Calculated properties

crystal	symmetry	case	experiment	theory	remark	result
BaSr3O4	Pm-3m, cubic	-	-	RPA@r2SCAN	-	energy of mixing from BaO and SrO in the Fm-3m structure 42.80 meV/atom
LuAl	Pm-3m, cubic	ε_[001] = +0.8%, uniaxial	-	SCAN+rVV10	-	density of states within about 0.2 eV of the Fermi level 0.360 states/eV per atom; mean Fermi velocity 6.757 10⁵ m/s; energy relative to the unstrained cell 0.390 meV/atom; uniaxial stress, positive in tension 0.836 GPa
LaGaSi	C2/m, monoclinic	-	-	HSE06	-	volume 22.1 Å³ per atom
K2AlH5	P4/mmm, tetragonal	-	-	HSE06	-	computed smallest direct gap 3.705 eV
Ti2Ta3WC3	P3m1, trigonal	-	-	PBEsol+DMFT	-	largest lasting moment of a d shell in the paramagnet 0.098 μB; largest instantaneous moment of a d shell 1.551 μB; mass enhancement of the quasiparticles 1.044
Zn3Se2Te	Imm2, orthorhombic	+1.5% (001) biaxial strain	-	MN15-L	-	computed band gap 1.78 eV
Rh3Sn	I4/mmm	-1% biaxial strain in the (100) plane	-	rMS-RPBEl	-	density of states within about 0.2 eV of the Fermi level 1.244 states/eV per atom; mean Fermi velocity 2.159 10⁵ m/s
BaSiSe3	C2/m, monoclinic	-	-	SevenNet-0+D3(BJ) (machine-learned potential)	without LO-TO splitting	highest zone-center phonon frequency 421 cm⁻¹
BN	P-6m2, hexagonal	[1-100] axis strained by -4.5%, remaining dimensions unchanged	BN (hexagonal layered, P63/mmc): smallest direct gap = 6.36 eV (film, 300 K, photocurrent excitation spectroscopy)	rev-vdW-DF2	-	computed smallest direct gap 4.527 eV
LiCa2NS	P4/mmm, tetragonal	-	-	PBEsol	-	lowest optical phonon at the zone centre (negative if imaginary) 80.32 cm⁻¹
BeCdZn2Se4	R3m, rhombohedral	-	-	PBEsol	-	elastic constant C13 40.23 GPa; elastic constant C33 126.8 GPa; elastic constant C44 22.00 GPa; Poisson's ratio (Hill average) 0.319; longitudinal speed of sound in a polycrystal 4.287 km/s; transverse speed of sound in a polycrystal 2.212 km/s
AgLaSn	P63/mmc, hexagonal	-	-	OFR2	-	formation energy -0.69 eV per atom